{"formula": "Ni₃Ag₃Sn₂", "sg": "P4̄m2", "xc": "DFT (LDA)", "mean atomic volume [A^3/atom]": 15}
{"formula": "Si₂N₂O", "sg": "Cmc2₁", "case": "at 10 GPa", "measured": "Si2N2O (Cmc21) at ambient pressure: volume = 11.70 Å³/atom (diffraction)", "xc": "DFT-PBE", "mean atomic volume [A^3/atom]": 11}
{"formula": "MoSeTe", "sg": "P6₃mc", "case": "+1.6% biaxial strain in the (0001) plane", "xc": "PBE+D3(BJ)", "mean atomic volume [A^3/atom]": 22}
{"formula": "CaZrO3", "sg": "Pnma", "measured": "volume = 12.87 Å³/atom (diffraction)", "xc": "DFT-PBEsol", "mean atomic volume [A^3/atom]": 14}
{"formula": "SnGeSe₄", "sg": "Cmmm", "xc": "MACE-MPA-0 (machine-learned potential)", "mean atomic volume [A^3/atom]": 26}
{"formula": "Ge₉Si", "sg": "I4̄m2", "case": "+2.4% biaxial strain in the (001) plane", "xc": "PET-OMat-S (machine-learned potential)", "mean atomic volume [A^3/atom]": 24}
{"formula": "AlCu", "sg": "P-6m2", "measured": "AlCu (C2/m): volume = 14.03 Å³/atom (diffraction)", "xc": "DFT-PBE", "mean atomic volume [A^3/atom]": 14}
{"formula": "HfZrS₄", "sg": "C2/m", "case": "-0.5% biaxial strain in the (100) plane", "xc": "PET-OMat-S+D3(BJ) (machine-learned potential)", "mean atomic volume [A^3/atom]": 21}
{"formula": "epsilon-ZrH₂", "measured": "volume = 9.13 Å³/atom (diffraction)", "xc": "DFT (LDA)", "mean atomic volume [A^3/atom]": 9}
{"formula": "La₂RuAlO₆", "sg": "I4/m", "case": "-1% biaxial strain in the (001) plane", "xc": "SevenNet-0 (machine-learned potential)", "mean atomic volume [A^3/atom]": 12}
{"formula": "InGa₇P₈", "sg": "P3m1", "xc": "DFT (LDA)", "mean atomic volume [A^3/atom]": 20}
{"formula": "ZnMn₂Te₃", "sg": "P3̄m1", "xc": "DFT-PBE", "mean atomic volume [A^3/atom]": 24}